Calculated properties

[RS-DDH] LiLa₂AuO₂Te₂ (space group P4̄m2), on the lattice of LiLa2AuO2Se2: computed minimum direct band gap = 2.059 eV
[HSE06 hybrid DFT] KVCl6 (space group F-43m): computed minimum direct band gap = 2.005 eV
[GW (G0W0@r2SCAN)] AsS (space group C2/c): computed minimum direct band gap = 2.515 eV
[rev-vdW-DF2] MgBi₂Te₄ (space group R3̄m): computed minimum direct band gap = 0.519 eV
[DD-RSH-CAM] CdTiSeO₆ (space group P3̄1c): computed minimum direct band gap = 4.915 eV
[LAK] LuCuO₃ (space group Pbcm): computed minimum direct band gap = 1.386 eV
[vdW-DF-C09] Ba₂Ge₂AsP₃ (space group C2): computed minimum direct band gap = 0.420 eV
[DFT-LDA] C₄H₂₀B₄Cl₂N₂O₆ (space group P1̄), +0.8% uniaxial strain along [010]: computed minimum direct band gap = 3.787 eV
[HSE06 hybrid DFT] Al5BN5P (space group Cm), on the lattice of Ga5BN5P: computed minimum direct band gap = 1.471 eV
[HSE06 hybrid DFT] YGeNO₂ (space group I2₁2₁2₁), on the lattice of YTiNO2: computed minimum direct band gap = 2.186 eV, reciprocal of the direction-averaged inverse hole effective mass = 1.417 m_e
[revTPSS] GaB4N3P2 (space group R3m): computed minimum direct band gap = 0.639 eV
[DD-r2SCANH] krypton (space group P6₃/mmc): computed minimum direct band gap = 12.18 eV [experimental value: Kr (solid, Fm-3m): band gap = 11.6 eV (single crystal)]
[HSE06+D3] carbon ditelluride (space group Pbcn): computed minimum direct band gap = 1.616 eV, reciprocal of the direction-averaged inverse hole effective mass = 0.497 m_e
[r2SCAN+D3(BJ)] TiSnPtS₆ (space group R3), +1% biaxial strain in the (0001) plane: computed minimum direct band gap = 0.995 eV
[LAK] Cs₂TlCl₅ (space group I4mm), +0.75% uniaxial strain along [110]: computed minimum direct band gap = 2.663 eV
[HSE06 hybrid DFT] NaSrSb (space group P6₃/mmc), +1% uniaxial strain along [1-100]: computed minimum direct band gap = 0.262 eV, strain energy per atom = 0.080 meV per atom, uniaxial stress (tension positive) = 0.116 GPa
[DFT (PBEsol)] VS₂H (space group R3m): computed minimum direct band gap = 1.954 eV
[HSE06 hybrid DFT] Ba₂CaS₃ (space group P3̄m1): computed minimum direct band gap = 3.439 eV
[HSE06+D3] BiSbSe₄ (space group P1̄): computed minimum direct band gap = 1.278 eV, reciprocal of the direction-averaged inverse hole effective mass = 0.753 m_e
[rev-vdW-DF2] Sn₂PtS₆ (space group P3̄m1): computed minimum direct band gap = 1.486 eV
[DFT (PBEsol)] cubic PSN (space group Fm3̄m): computed minimum direct band gap = 2.532 eV [experimental value: Pb2ScNbO6 (alloy, Pm-3m): band gap = 3.2 eV (optical absorption edge)]
[HSE06+D3] LiAg₂PCl₆ (space group R3), -3% biaxial strain in the (0001) plane: computed minimum direct band gap = 4.391 eV, strain energy per atom = 3.333 meV per atom, average in-plane normal stress (+ tensile, − compressive) = -0.515 GPa
[DFT (PBEsol)] fergusonite lutetium orthoniobate (space group C2/c), -2% uniaxial strain along [010]: computed minimum direct band gap = 3.676 eV
[evGW@r2SCAN] C₄H₈N₂O₃ (space group P2₁), at 3 GPa: computed minimum direct band gap = 8.462 eV